Computed values

We ran MACE-MPA-0 (machine-learned potential) on monoclinic Pb2Sn2Si4C5Ge3 (Pm) and found that its shear modulus (Hill average) is 29.13 GPa, its Young's modulus (Hill average) is 77.95 GPa, its highest zone-centre vibration of the computed cell is 620.7 cm⁻¹, its energy of mixing from Sn4Si4C5Ge3 and Pb4Si4C5Ge3 in the Pm structure is -13.09 meV/atom, its Poisson's ratio (Hill average) is 0.338 and its longitudinal speed of sound in a polycrystal is 4.417 km/s.
We ran GFN1-xTB (tight binding) on Al4AsP3 (P-43m) and found that its shear modulus (Hill average) is 35.77 GPa, its Young's modulus (Hill average) is 91.62 GPa, its highest zone-centre vibration of the computed cell is 379.9 cm⁻¹, its energy of mixing from AlP and AlAs in the F-43m structure is -21.69 meV/atom, its Poisson's ratio (Hill average) is 0.281 and its Vickers hardness (empirical estimate) is 5.401 GPa.
When zinc blende GaN (F-43m) is calculated with GGA-PBEsol, the shear modulus (Hill average) is 106.4 GPa, the Young's modulus (Hill average) is 268.5 GPa, the elastic constant C11 is 270.1 GPa, the elastic constant C12 is 146.8 GPa and the elastic constant C44 is 153.3 GPa. Measurements on it find a C11 of 285 GPa (4.7 K, picosecond acoustics). Measurements on GaN (F-43m) find a Young's modulus of 293 GPa (film, Berkovich nanoindentation), a C12 of 149 GPa (film, 515 nm, 295 K, surface Brillouin scattering) and a C44 of 157.7 GPa (film, 515 nm, 295 K, surface Brillouin scattering). Measurements on GaN (wurtzite, P63mc) find a shear modulus of 121 GPa (single crystal, indentation).
When trigonal AlInCu2O4 (P-3m1) is calculated with GGA-PBEsol, the shear modulus (Hill average) is 47.89 GPa, the Young's modulus (Hill average) is 130.3 GPa, the elastic constant C11 is 204.4 GPa, the elastic constant C12 is 88.97 GPa and the elastic constant C13 is 115.9 GPa.
We ran MACE-MPA-0 (machine-learned potential) on rhombohedral InTi3O6 (R3) and found that its shear modulus (Hill average) is 54.56 GPa, its Young's modulus (Hill average) is 147.3 GPa, its highest zone-centre vibration of the computed cell is 603.2 cm⁻¹, its energy of mixing from Ti2O3 and In2O3 in the R-3c structure is 21.52 meV/atom, its Poisson's ratio (Hill average) is 0.349 and its longitudinal speed of sound in a polycrystal is 6.723 km/s.
When cubic diamond (C) is calculated with LDA, the shear modulus (Hill average) is 545.0 GPa, the Young's modulus (Hill average) is 1179 GPa, the elastic constant C11 is 1107 GPa, the elastic constant C12 is 150.6 GPa, the elastic constant C44 is 594.6 GPa and the Poisson's ratio (Hill average) is 0.082. In experiments on it, the shear modulus is 535.7 GPa (diamond), the Young's modulus is 1100 GPa (diamond, bulk), the C11 is 1076 GPa (diamond, single crystal, 298 K, adiabatic), the C12 is 125.2 GPa (cubic, 298 K), the C44 is 577 GPa (cubic, single crystal) and the Poisson's ratio is 0.07 (diamond, CVD).
When monoclinic TiZrGeSi3 (C2) is calculated with SevenNet-l3i5 (machine-learned potential), the shear modulus (Hill average) is 62.76 GPa, the Young's modulus (Hill average) is 158.8 GPa, the Poisson's ratio (Hill average) is 0.265, the longitudinal speed of sound in a polycrystal is 6.149 km/s, the transverse speed of sound in a polycrystal is 3.478 km/s and the elastic Debye temperature is 459.0 K.
When tetragonal MnLiAsO4 (I-4) is calculated with GGA-PBE, the shear modulus (Hill average) is 17.46 GPa, the Young's modulus (Hill average) is 46.95 GPa, the elastic constant C11 is 65.36 GPa, the elastic constant C12 is 39.00 GPa, the elastic constant C13 is 45.44 GPa and the elastic constant C33 is 63.48 GPa.
We ran PET-OMAD-S (machine-learned potential) on monoclinic Sb4AsPS4 (Cm) and found that its shear modulus (Hill average) is 22.47 GPa, its Young's modulus (Hill average) is 55.28 GPa, its highest zone-centre vibration of the computed cell is 334.1 cm⁻¹ and its energy of mixing from Sb2AsS2 and Sb2PS2 in the C2/m structure is 3.678 meV/atom.
We ran PET-OMat-S (machine-learned potential) on Mo3Co3Ge2Si2 (Pm) and found that its shear modulus (Hill average) is 64.53 GPa, its Young's modulus (Hill average) is 173.7 GPa, its Poisson's ratio (Hill average) is 0.346, its longitudinal speed of sound in a polycrystal is 5.915 km/s, its transverse speed of sound in a polycrystal is 2.872 km/s and its elastic Debye temperature is 397.4 K.
We ran PET-OMat-S+D3(BJ) (machine-learned potential) on trigonal Sn2TiS2Se4 (P3m1) and found that its shear modulus (Hill average) is 21.25 GPa, its Young's modulus (Hill average) is 53.46 GPa, its elastic constant C11 is 109.4 GPa, its elastic constant C12 is 29.00 GPa, its elastic constant C13 is 16.25 GPa and its elastic constant C33 is 37.52 GPa.
When trigonal Zn3Hg3Se3TeS2 (P31m) is calculated with PET-OMAD-S (machine-learned potential), the shear modulus (Hill average) is 19.38 GPa, the Young's modulus (Hill average) is 52.08 GPa, the highest zone-centre vibration of the computed cell is 270.8 cm⁻¹, the energy of mixing from HgZnSeTe and HgZnSeS in the P3m1 structure is -5.830 meV/atom, the Poisson's ratio (Hill average) is 0.343 and the longitudinal speed of sound in a polycrystal is 3.464 km/s.
When rhombohedral ordered AlP0.5As0.5 (R3m) is calculated with SevenNet-l3i5 (machine-learned potential), the shear modulus (Hill average) is 35.63 GPa, the Young's modulus (Hill average) is 92.68 GPa, the elastic constant C11 is 137.1 GPa, the elastic constant C12 is 56.76 GPa, the elastic constant C13 is 43.52 GPa and the elastic constant C33 is 136.1 GPa.
We ran LDA on cubic ordered InSb0.75P0.25 (P-43m) (remark: doubtful) and found that its shear modulus (Hill average) is 20.14 GPa, its Young's modulus (Hill average) is 53.38 GPa, its highest zone-centre vibration of the computed cell is 279.1 cm⁻¹, its Poisson's ratio (Hill average) is 0.326, its Vickers hardness (empirical estimate) is 3.040 GPa and its longitudinal speed of sound in a polycrystal is 3.705 km/s.
When Sb2Ge2Se5 (P-3m1) is calculated with rVV10, the shear modulus (Hill average) is 27.22 GPa, the Young's modulus (Hill average) is 67.36 GPa, the elastic constant C11 is 93.04 GPa, the elastic constant C12 is 24.34 GPa, the elastic constant C13 is 26.32 GPa and the elastic constant C33 is 55.19 GPa.
We ran MACE-MPA-0+D3(BJ) (machine-learned potential) on Sb8S6TeSe5 (Pm) and found that its shear modulus (Hill average) is 12.47 GPa, its Young's modulus (Hill average) is 32.50 GPa, its highest zone-centre vibration of the computed cell is 303.6 cm⁻¹, its energy of mixing from Sb4S3Se3 and Sb4S3Te3 in the P21/m structure is -1.444 meV/atom and its Poisson's ratio (Hill average) is 0.303.
When monoclinic Os2P2NCl (Pc) is calculated with PET-OMAD-S (machine-learned potential), the shear modulus (Hill average) is 123.0 GPa and the Young's modulus (Hill average) is 306.0 GPa.
When orthorhombic VNbTa2O8 (C222) is calculated with SevenNet-0 (machine-learned potential), the shear modulus (Hill average) is 29.40 GPa, the Young's modulus (Hill average) is 82.18 GPa, the highest zone-centre vibration of the computed cell is 695.3 cm⁻¹, the Poisson's ratio (Hill average) is 0.398, the longitudinal speed of sound in a polycrystal is 5.120 km/s and the transverse speed of sound in a polycrystal is 2.111 km/s.
We ran MACE-MPA-0 (machine-learned potential) on orthorhombic AlGaTaSc (Pmm2) and found that its shear modulus (Hill average) is 63.47 GPa, its Young's modulus (Hill average) is 162.1 GPa, its Poisson's ratio (Hill average) is 0.277, its longitudinal speed of sound in a polycrystal is 5.151 km/s, its transverse speed of sound in a polycrystal is 2.861 km/s and its elastic Debye temperature is 367.0 K.
When tetragonal ordered CoGe0.4Si0.6 (P4/mmm) is calculated with MACE-MPA-0 (machine-learned potential), the shear modulus (Hill average) is 34.31 GPa, the Young's modulus (Hill average) is 97.20 GPa, the elastic constant C11 is 264.4 GPa, the elastic constant C12 is 185.2 GPa, the elastic constant C13 is 165.4 GPa and the elastic constant C33 is 211.8 GPa.
When orthorhombic ZnMgGeO4 (Imma) is calculated with rigid-ion Morse (force field), the shear modulus (Hill average) is 87.95 GPa, the Young's modulus (Hill average) is 226.3 GPa, the highest zone-centre vibration of the computed cell is 883.5 cm⁻¹, the Poisson's ratio (Hill average) is 0.286, the longitudinal speed of sound in a polycrystal is 7.473 km/s and the transverse speed of sound in a polycrystal is 4.089 km/s.
When Nb4C4N (Cm) is calculated with PET-OMAD-S (machine-learned potential), the shear modulus (Hill average) is 167.7 GPa, the Young's modulus (Hill average) is 407.7 GPa, the highest zone-centre vibration of the computed cell is 699.8 cm⁻¹ and the energy of mixing from Nb4N5 and Nb4C5 in the I4/m structure is 1.177 meV/atom.
When tetragonal InAlCu2Se4 (I-4) is calculated with GGA-PBE, the shear modulus (Hill average) is 24.62 GPa, the Young's modulus (Hill average) is 64.73 GPa, the energy of mixing from CuInSe2 and CuAlSe2 in the I-42d structure is 4.661 meV/atom, the Poisson's ratio (Hill average) is 0.315, the longitudinal speed of sound in a polycrystal is 4.222 km/s and the transverse speed of sound in a polycrystal is 2.196 km/s.
We ran PET-OMat-S (machine-learned potential) on cubic NiCu3 (Pm-3m) and found that its shear modulus (Hill average) is 58.63 GPa, its Young's modulus (Hill average) is 156.4 GPa, its energy of mixing from Ni and Cu in the Fm-3m structure is 9.014 meV/atom, its Poisson's ratio (Hill average) is 0.334, its longitudinal speed of sound in a polycrystal is 5.111 km/s and its transverse speed of sound in a polycrystal is 2.550 km/s.
We ran SevenNet-0 (machine-learned potential) on tetragonal CuCd3Th8 (P422) and found that its shear modulus (Hill average) is 11.65 GPa, its Young's modulus (Hill average) is 33.16 GPa, its highest zone-centre vibration of the computed cell is 171.8 cm⁻¹, its energy of mixing from Th2Cu and Th2Cd in the I4/mcm structure is 14.43 meV/atom, its Poisson's ratio (Hill average) is 0.423 and its longitudinal speed of sound in a polycrystal is 2.860 km/s.
When monoclinic Ni5Pd2IrSi8 (Pm) is calculated with MACE-MPA-0 (machine-learned potential), the shear modulus (Hill average) is 68.67 GPa and the Young's modulus (Hill average) is 180.3 GPa.
When CuAu-I Al0.5Ga0.5As is calculated with GFN1-xTB (tight binding), the shear modulus (Hill average) is 28.65 GPa, the Young's modulus (Hill average) is 74.56 GPa, the energy of mixing from AlAs and GaAs in the F-43m structure is -30.03 meV/atom, the Poisson's ratio (Hill average) is 0.301, the longitudinal speed of sound in a polycrystal is 4.736 km/s and the transverse speed of sound in a polycrystal is 2.525 km/s.
When monoclinic Ti2ZrHfGe4Si4 (C2) is calculated with PET-OMAD-S (machine-learned potential), the shear modulus (Hill average) is 85.85 GPa, the Young's modulus (Hill average) is 208.9 GPa, the highest zone-centre vibration of the computed cell is 365.2 cm⁻¹ and the energy of mixing from HfTiGe2Si2 and ZrTiGe2Si2 in the C2 structure is -0.273 meV/atom.
We ran BLYP on cubic ZnS (remark: doubtful: the differences between the cells may be largely numerical noise or rounding) and found that its shear modulus (Hill average) is 25.00 GPa, its Young's modulus (Hill average) is 63.79 GPa, its elastic constant C11 is 68.25 GPa, its elastic constant C12 is 37.05 GPa and its elastic constant C44 is 34.28 GPa. Measurements on ZnS (F-43m) find a shear modulus of 31.5 GPa (cubic), a Young's modulus of 75 GPa (zincblende), a C11 of 108 GPa (cubic, single crystal, 298 K), a C12 of 62.7 GPa (zinc blende) and a C44 of 44.6 GPa (sphalerite, single crystal, 298 K).
When triclinic La8O4Se7S (P1) is calculated with MACE-MPA-0 (machine-learned potential), the shear modulus (Hill average) is 28.63 GPa, the Young's modulus (Hill average) is 74.96 GPa, the highest zone-centre vibration of the computed cell is 369.8 cm⁻¹, the energy of mixing from La2OSe2 and La2OS2 in the P21/c structure is 0.988 meV/atom, the Poisson's ratio (Hill average) is 0.309 and the longitudinal speed of sound in a polycrystal is 4.160 km/s.
We ran PET-OMAD-S+D3(BJ) (machine-learned potential) on monoclinic ordered BiBr0.5I2.5 (Cm) and found that its shear modulus (Hill average) is 7.86 GPa, its Young's modulus (Hill average) is 20.27 GPa and its Poisson's ratio (Hill average) is 0.290.
When monoclinic Ga3Al3AsP5 (Cm) is calculated with GFN1-xTB (tight binding), the shear modulus (Hill average) is 36.09 GPa, the Young's modulus (Hill average) is 91.25 GPa, the highest zone-centre vibration of the computed cell is 395.0 cm⁻¹ and the energy of mixing from AlGaAs2 and AlGaP2 in the Cm structure is -11.36 meV/atom.